Calculated properties

Within HSE12s, the (110) face of V$_{4}$CrMn (P4/mmm, #123) (6.1 Å film) is found to have a calculated E$_{gap}$ of 0.00 eV.

Neutral interstitial Ge (Ge$_\text{i}$) in WGeAs (C2/m, #12) (36-atom cell, from the pure elements) was studied in DFT (r2SCAN), where its defect formation enthalpy ΔH$_{f}$ equals 4.31 eV.

Within hybrid DFT (HSE06), the (101) surface of LaCoSb2 (P4/nmm) (11.9 Å film) is found to have a DOS within ~0.2 eV of E$_{F}$ of 0.260 states/eV per atom, a degree of spin polarisation around E$_{F}$ of -8.72 % and a largest on-site spin moment of 1.939 μ_B.

The (10$\bar{1}$0) face of NbIr$_{3}$ (P6$_{3}$/mmc, #194) (9.6 Å film) was studied in DFT (r2SCAN), where its mean NN distance equals 2.681 Å, its slab thickness between the outermost nuclei equals 7.737 Å and its minimum atomic pair distance r$_{min}$ equals 2.651 Å.

Within DFT (r2SCAN), Sn substituting for Si in Ta2Si (I4/mcm) (1 in 8) is found to have a lattice constant a of 6.212 Å, a length of lattice vector c of 5.109 Å, an average bond length at the dopant site (10 nearest neighbors) of 2.723 Å and a change in average atomic volume of 2.616 %.

Within MS0, a neutral Te vacancy in TaPd6Te (P4/mmm) (32-atom cell, from the pure elements) (remark: doubtful: it includes the strain energy of another functional's geometry) is found to have a defect formation enthalpy ΔH$_{f}$ of 1.73 eV.

N substituting for O (site 4 of 4) in SrVSi2O7 (Cmcm) (1 in 28) was studied in DFT (r2SCAN), where its lattice constant a equals 5.303 Å, its lattice constant b equals 14.66 Å, its length of lattice vector c equals 7.025 Å, its mean distance between the dopant and the closest atom equals 1.688 Å and its change in average atomic volume equals 0.241 %.

Br incorporated on the S sublattice (Br$_\text{S}$) in Zr$_{3}$N$_{2}$S (P6$_{3}$/mmc, #194) (1 in 6) was studied in rMS-RPBEl (remark: doubtful: it includes the strain energy of another functional's geometry), where its substitutional energy equals 2.43 eV.

Within DFT-PBEsol, Mg2Pd3As2 (C2/m) is found to have a calculated E$_{gap}$ of 0.00 eV.

The (001) face of PdIn (P2$_{1}$3, #198) (7.8 Å film) was studied in TM (remark: doubtful), where its DOS within ~0.2 eV of E$_{F}$ equals 0.327 states/eV per atom.

The (010) surface of CoCu3 (C2/m) (3.7 Å film) was studied in WC, where its DOS within ~0.2 eV of E$_{F}$ equals 0.894 states/eV per atom, its degree of spin polarisation around E$_{F}$ equals -64.19 % and its largest on-site spin moment equals 1.901 μ_B.

Within DFT (r2SCAN), Mn incorporated on the Cu sublattice (Mn$_\text{Cu}$) in TaCuAl$_{6}$ (P4/mmm, #123) (1 in 4) is found to have a DOS within ~0.4 eV of E$_{F}$ of 0.448 states/eV per atom.

fct CoPt was studied in mBEEF, where its DOS within ~0.4 eV of E$_{F}$ equals 0.833 states/eV per atom, its degree of spin polarisation around E$_{F}$ equals -60.42 % and its largest on-site spin moment equals 2.135 μ_B. In the lab, it shows an ordered moment of 1.7 μB (for Co, on a powder).

A neutral Ir antisite on the Hf site (Ir$_\text{Hf}$) (14-fold site) in Hf$_{6}$IrSb$_{2}$ (P31m, #157) (27-atom cell, from the pure elements) was studied in r²SCAN+D3(BJ), where its defect formation enthalpy ΔH$_{f}$ equals 1.19 eV.

Within r²SCAN+SOC, Cu$_{4}$Al (P2$_{1}$3, #198) is found to have a DOS within ~0.4 eV of E$_{F}$ of 0.266 states/eV per atom.

The (10$\bar{1}$1) face of Pt$_{2}$CuIn$_{4}$ (R$\bar{3}$m, #166) (3.7 Å film) was studied in HSEsol (remark: doubtful: it includes the strain energy of another functional's geometry), where its γ$_{surf}$ equals 0.87 J m⁻².

Within DFT (LDA), In incorporated on the Pt sublattice (In$_\text{Pt}$) (next to 3 Se and 3 Te) in ordered PtSe$_{1.2}$Te$_{0.8}$ (P$\bar{3}$m1, #164) (1 in 20) is found to have a DOS within ~0.4 eV of E$_{F}$ of 0.341 states/eV per atom.

Within DFT (r2SCAN), the (110) surface of MoCo2Al (Fm-3m) (8.2 Å film) is found to have a γ$_{surf}$ of 2.63 J m⁻².

CaAgAl$_{3}$ (I4mm, #107) was studied in DFT (r2SCAN), where its atomic volume equals 20.4 Å³/atom.

P substituting for C (next to 3 Ta and 3 V) in Ta3V2C5 (C2/m) (1 in 15) was studied in DFT (r2SCAN), where its DOS within ~0.4 eV of E$_{F}$ equals 0.349 states/eV per atom.

The (0001) face of Mo$_{2}$Cr (P$\bar{3}$m1, #164) (7.9 Å film) was studied in DFT-PBEsol, where its γ$_{surf}$ equals 3.33 J m⁻².

Cd$_{3}$Zn$_{2}$SSe$_{4}$ (R3m, #160) was studied in DFT-PBEsol, where its m$_{e}$* equals 0.08 mₑ.

Within rev-vdW-DF2, the (101) face of Sc$_{2}$Ge (P4/nmm, #129) (10.6 Å film) is found to have a work function of 2.94 eV.

Within TM, ScRhGe (P$\bar{6}$2m, #189) is found to have a DOS within ~0.4 eV of E$_{F}$ of 0.439 states/eV per atom.